Simulation summary

According to optPBE-vdW, gallium aluminum arsenide (GaAl2As3) (space group #119) (-1% uniaxial strain along [001]) has a cell volume per atom of 23.7 Å³ per atom. At the PBEsol+D3(BJ) level, barium cadmium hydride (Ba2CdH6) (space group #225) shows a cell volume per atom of 13.8 Å³ per atom. At the GGA-PBEsol level, Li2PtSn (space group F-43m) shows a cell volume per atom of 15.4 Å³ per atom. At the HSE level, intermetallic YPdAu4 (space group #216) shows a cell volume per atom of 19.1 Å³ per atom. According to vdW-DF3-opt1, V3In (space group Pm-3n) has a cell volume per atom of 14.8 Å³ per atom. At the HSE level, zirconium silver germanide (ZrAgGe2) (space group #129) shows a cell volume per atom of 18.0 Å³ per atom. At the rVV10 level, ruthenium telluride (RuTe5) (space group #65) (at 1.5 GPa) shows a cell volume per atom of 28.9 Å³ per atom. According to SevenNet-0+D3(BJ) (machine-learned potential), gallium lead bromide (Ga2PbBr6) (space group #146) (-3% biaxial strain in the (0001) plane) has a cell volume per atom of 31.2 Å³ per atom. According to HSE, antiperovskite Sr3SnO (space group Pm-3m) has a cell volume per atom of 27.3 Å³ per atom. According to r²SCAN, ordered Sr0.5Ca1.5Li (space group #99) has a cell volume per atom of 38.0 Å³ per atom. At the vdW-DF3-opt2 level, Cs3ClBr2 (space group #164) shows a cell volume per atom of 44.7 Å³ per atom. According to PET-MAD-S 1.6 (machine-learned potential), GeTe (space group #194) has a cell volume per atom of 27.0 Å³ per atom. Experiment gives GeTe (Fm-3m) a volume of 27.16 Å³/atom (diffraction). According to MACE-MPA-0 (machine-learned potential), manganese antimonide (MnSb2) (space group #140) has a cell volume per atom of 20.7 Å³ per atom. At the PET-MAD-S 1.6 (machine-learned potential) level, potassium silver selenide (KAgSe) (space group #129) shows a cell volume per atom of 26.2 Å³ per atom. In experiments on it, the volume is 25.84 Å³/atom (diffraction). At the GGA-PBEsol level, ordered Cd0.2Zn0.8Se0.8Te0.2 (space group #160) (-0.8% biaxial strain in the (11-20) plane) shows a cell volume per atom of 24.3 Å³ per atom. According to HSE12s+SOC, Ga5Al2P3Sb4 (space group #160) (+1.5% biaxial strain in the (0001) plane) has a cell volume per atom of 25.7 Å³ per atom.